Calculated properties

Q: What does DFT-r2SCAN give for AgBa$_{2}$Cu$_{3}$O$_{4}$ (space group #12) (at 4.5 GPa)?
A: The atomic volume is 16.0 A^3/atom.

Q: What does rev-vdW-DF2 give for Ge$_{2}$LaPtSi (space group #107)?
A: The atomic volume is 20.2 A^3/atom.

Q: What does HSE12s give for CGe$_{4}$Si$_{5}$ (space group #119) (at 12 GPa)?
A: The atomic volume is 16.9 A^3/atom.

Q: What does DFT-r2SCAN give for CHf$_{4}$In$_{2}$O (space group #164)?
A: The atomic volume is 17.2 A^3/atom.

Q: What does PET-MAD-S 1.6 (machine-learned potential) give for CuS$_{7}$SnY$_{3}$ (space group #173)?
A: The atomic volume is 21.4 A^3/atom.

Task: estimate the DFT-PBEsol result for CdSe$_{6}$Sn$_{5}$ (space group #12).
Answer: atomic volume 25.8 A^3/atom

Q: What does DFT-PBEsol give for F$_{6}$GeSr (space group #225)?
A: The atomic volume is 18.5 A^3/atom.

Q: What does DFT-PBEsol give for CLaSi$_{2}$V$_{2}$ (space group #123)?
A: The atomic volume is 15.1 A^3/atom.

Q: What does DFT-r2SCAN give for InTi$_{2}$Zn (space group #123)?
A: The atomic volume is 17.1 A^3/atom.

Q: What does DFT-r2SCAN give for Ni2GeSb (space group P-6m2)?
A: The atomic volume is 15.4 A^3/atom.

Q: What does PET-OMat-S (machine-learned potential) give for AgCu$_{2}$Ni (space group #25)?
A: The atomic volume is 13.0 A^3/atom.

Task: estimate the DFT-PBEsol result for CuHgNaS$_{4}$Si (space group #82).
Answer: atomic volume 21.1 A^3/atom

Task: estimate the DFT-r2SCAN result for CdHg$_{2}$Te$_{3}$ (space group #36).
Answer: atomic volume 35.4 A^3/atom

Task: estimate the DFT-r2SCAN result for AlBaGa$_{3}$ (space group #107).
Answer: atomic volume 22.7 A^3/atom

Task: estimate the vdW-DF2 result for Ag$_{2}$CdGeSe$_{3}$Te (space group #8).
Answer: atomic volume 31.6 A^3/atom

Task: estimate the DFT-r2SCAN result for 2H-AlCuO$_{2}$ (+0.8% biaxial strain in the (10-10) plane).
Answer: atomic volume 10.0 A^3/atom
In the lab, unstrained AlCuO2 (P63/mmc) shows a volume of 9.99 Å³/atom (diffraction).

Task: estimate the PET-MAD-S 1.6 (machine-learned potential) result for FH$_{3}$K$_{2}$Mg (space group #71) (-1% biaxial strain in the (001) plane).
Answer: atomic volume 15.2 A^3/atom

Q: What does PET-MAD-S 1.6 (machine-learned potential) give for Cu$_{2}$GeTe$_{3}$ (space group #44)?
A: The atomic volume is 26.9 A^3/atom.

Q: What does B1WC give for Mg$_{3}$SnTe$_{4}$ (space group #121)?
A: The atomic volume is 35.7 A^3/atom.

Q: What does MACE-MPA-0 (machine-learned potential) give for CuHfNi (space group #107)?
A: The atomic volume is 14.9 A^3/atom.

Task: estimate the DFT (LDA) result for AlCuHfZn (space group #216).
Answer: atomic volume 14.6 A^3/atom

Q: What does DFT (LDA) give for NWZr (space group #74)?
A: The atomic volume is 13.1 A^3/atom.

Q: What does DFT-r2SCAN give for Rb2ICl (space group Amm2)?
A: The atomic volume is 43.1 A^3/atom.

Task: estimate the N12 result for HfP$_{6}$Sc$_{3}$Ta$_{2}$ (space group #12).
Answer: atomic volume 16.3 A^3/atom